{"formula": "alpha-zirconium", "xc": "DFT-r2SCAN", "V/N [Å3/atom]": 24, "measured": "volume = 23.28 Å³/atom (diffraction)"}
{"formula": "D022 niobium trialuminide", "case": "at 15 gigapascals", "xc": "DFT-r2SCAN", "V/N [Å3/atom]": 14}
{"formula": "C15 ZrZn2", "sg": "Fd-3m", "case": "-3% uniaxial strain along [001]", "xc": "DFT (LDA)", "V/N [Å3/atom]": 15, "measured": "unstrained ZrZn2 (Fd-3m): volume = 16.86 Å³/atom (diffraction)"}
{"formula": "CuKTe", "sg": "No. 129", "xc": "DFT-PBEsol", "V/N [Å3/atom]": 26, "measured": "CuKTe (P63/mmc): volume = 28.57 Å³/atom (diffraction)"}